Simulation summary

As measured, unstrained LaB6 (CaB6 type, Pm-3m) has a resistivity of 15 μΩ cm. As measured, unstrained LaB6 (Pm-3m) has an electron–phonon coupling constant of 0.33 (by McMillan's formula, from superconducting transition temperature). Calculations on lanthanum hexaboride [Pm3̄m, no. 221] (-2.4% biaxial strain in (001), no Poisson relaxation) with DFT-PBEsol yield a basal-plane resistivity due to electron-phonon scattering at 300 K of 5.540 uOhm cm, a 300 K lattice-scattering resistivity along c of 5.594 uOhm cm, an electron-phonon coupling constant λ of 0.194 and an electron MFP at 300 K of 29.30 nm.
Measurements on Os (P63/mmc) at ambient pressure find a volume of 13.98 Å³/atom (diffraction). With DFT-PBEsol, we obtain for hcp osmium (under an applied pressure of 3 GPa) a volume per atom of 14 Å3/atom.
When unstrained PbTe (Fm-3m) is measured, the volume is 29.18 Å³/atom (diffraction). Calculations on rock-salt PbTe [Fm-3m] (+0.5% biaxial strain in the (001) plane) with GFN1-xTB (tight binding) yield a volume per atom of 30 Å3/atom.
In experiments on unstrained ZnS (zincblende, F-43m), the band gap is 3.7 eV (300 K). With PBE+D4+U, we obtain for zincblende zinc sulfide ([110] axis strained by +2%, remaining dimensions unchanged) a calculated direct band gap of 2.481 eV.
Calculations on Al₂PAs [P3m1, no. 156] (biaxially strained by +2.4% in the (112̄0) plane) with GW (G0W0 from PBE) yield a calculated energy gap of 2.0 eV.
With DFT (r2SCAN), we obtain for D022 NbAl3 [I4/mmm] (remark: doubtful) an electron-phonon resistivity at 300 K of 22 uOhm cm.
Measurements on unstrained PbS (Fm-3m) find a volume of 25.91 Å³/atom (150 K, diffraction). With DFT (r2SCAN), we obtain for galena (lead sulfide) (biaxially strained by -1.5% in the (111) plane) a volume per atom of 26 Å3/atom.
With DFT-PBE, we obtain for InAuCuSn [P3m1, no. 156] a volume per atom of 21 Å3/atom.
With DFT-PBEsol, we obtain for strontium disilicide [P6/mmm, no. 191] an electronic DOS in a window of about ±0.2 eV centered on the Fermi energy of 0.566 states/eV per atom, a mean carrier speed at the Fermi energy of 6.253 10⁵ m/s, an unscreened plasma energy averaged over polarisation directions of 5.663 eV, an unscreened plasma energy in the basal plane of 6.474 eV, an unscreened plasma frequency along c of 3.518 eV and a (ρλ)_avg over directions of 10.77 10⁻¹⁶ Ω m².
With DFT-PBEsol, we obtain for TaNbAl₆ [Cmmm, no. 65] a bulk modulus B of 137 GPa.
Calculations on In₄As₃Sb [P3m1, no. 156] with DFT-PBEsol yield a single-crystal elastic constant C44 of 19.60 GPa, a ν_VRH of 0.305, a theoretical Vickers hardness (H_v, empirical model) of 3.452 GPa, a v_L (polycrystal) of 3.813 km/s, a v_t (polycrystal) of 2.018 km/s and an elastic Debye temperature θ_D of 216.6 K.
As measured, RbBr (rocksalt, Fm-3m) at ambient pressure has a band gap of 7.4 eV. Calculations on NaCl-type rubidium bromide (under an applied pressure of 1.5 GPa) with HSE06@PBE yield a calculated direct band gap of 5.698 eV.
Calculations on HfWAlC [P6̄m2, no. 187] with DFT (r2SCAN) yield an electronic DOS in a window of about ±0.2 eV centered on the Fermi energy of 0.527 states/eV per atom.
Experimentally, CdTe (cubic, F-43m) has a density of 5.86 g/cm³. With DFT (r2SCAN), we obtain for cadmium telluride [P6₃/mmc, no. 194] a mass density of 6.990 g/cm³, a mean nearest-neighbor separation of 3.055 Å, an a-axis length of 4.311 Å, a unit cell dimension c of 7.085 Å and a minimum nearest-neighbour distance for Cd of 3.055 Å.
Calculations on cubic BAs [F-43m] with DFT (r2SCAN) (remark: doubtful) yield a CBM effective mass of 0.29 m_0.
Calculations on GaAl₂N₃ [P3m1, no. 156] with DFT-PBEsol yield a volume per atom of 11 Å3/atom.
With DFT-PBEsol, we obtain for GaAl2PAs2 [P3m1] a calculated energy gap of 1.2 eV.
Calculations on cubic rubidium sulfide (+2.25% uniaxial strain parallel to [001]) with DFT (r2SCAN) (remark: doubtful) yield a directional harmonic mean hole mass ⟨1/m_h*⟩⁻¹ of 2.791 m_0.
With PET-OMAD-S (machine-learned potential), we obtain for HfMoN [P3m1] a minimum optical phonon frequency ω_min at the Γ point (imaginary modes negative) of 109.0 cm-1.
Calculations on Ru2Si [P-62m] with DFT-PBEsol yield a single-crystal elastic constant C33 of 408.2 GPa, a single-crystal elastic constant C44 of 155.4 GPa, a ν_VRH of 0.322, a v_L (polycrystal) of 6.598 km/s, a v_t (polycrystal) of 3.381 km/s and an elastic Debye temperature θ_D of 476.5 K.
Measurements on GaN (P63mc) find a volume of 11.52 Å³/atom (diffraction). With DFT-PBEsol, we obtain for zinc-blende GaN [F-43m] a volume per atom of 11 Å3/atom.
Calculations on AlB2-type zirconium diboride (biaxially strained by -2.4% in the (112̄0) plane) with DFT-PBE yield an electronic DOS in a window of about ±0.2 eV centered on the Fermi energy of 0.101 states/eV per atom, a strain energy E_s of 23.97 meV per atom and a half-trace of the in-plane stress tensor (compression negative) of -15.84 GPa.
In the lab, unstrained ZnTe (sphalerite, F-43m) shows a band gap of 2.2 eV. With rSCAN, we obtain for cubic zinc telluride (biaxially strained by -0.5% in the (110) plane) a calculated energy gap of 1.8 eV.
Calculations on YTlSe₂ [R3̄m, no. 166] with DFT (LDA) yield a volume per atom of 27 Å3/atom.